Simulation summary

C₂H₅F₆N₂As (#14) by r2SCAN+D3(BJ) => calculated minimum direct energy gap 6.512 eV
Zn4S2SeTe (P3m1) by GGA-PBEsol => calculated minimum direct energy gap 0.236 eV
Na₂LaSbTe₃S (#6) by HSE06 hybrid DFT => calculated minimum direct energy gap 2.023 eV, direction-averaged hole mass mh (harmonic mean) 0.457 mₑ
C20H10N4O2 (P-1) by HSE06+D3(BJ) => calculated minimum direct energy gap 1.825 eV, direction-averaged hole mass mh (harmonic mean) 2.861 mₑ
Bi₂SSe₂ (#12), pressurized to 0.5 GPa by CAM-B3LYP => calculated minimum direct energy gap 3.991 eV
Bi₂O₂Se (#139), uniaxial strain ε = -0.8% along [100] by HSE06 hybrid DFT => calculated minimum direct energy gap 2.177 eV, direction-averaged hole mass mh (harmonic mean) 0.457 mₑ, E_strained − E_unstrained 0.554 meV/atom, σ_uniaxial (tensile > 0) -1.079 GPa; vs measured: unstrained Bi2O2Se (I4/mmm): hole mass 0.3 m_e (single crystal, transverse, ARPES)
Ga4Al2PSb5 (R3), -1.5% biaxial strain in the (10-10) plane by r2SCANh => calculated minimum direct energy gap 0.731 eV
C₁₂H₁₂N₂Te₂ (#2), +2.4% strain along [001], no Poisson relaxation by DD-RSH-CAM => calculated minimum direct energy gap 3.185 eV
C₂F₆S (#11) by r2SCAN+D3(BJ) => calculated minimum direct energy gap 4.806 eV
C₁₄H₂₄Ge₂ (#12), pressurized to 4 GPa by HSE06+D3 => calculated minimum direct energy gap 5.531 eV
Y₂Zr₂O₇ (#12) by DFT-LDA => calculated minimum direct energy gap 4.364 eV
La₂AgAs₂O (#12), using the La₂AgP₂O cell parameters by r2SCAN meta-GGA => calculated minimum direct energy gap 0.407 eV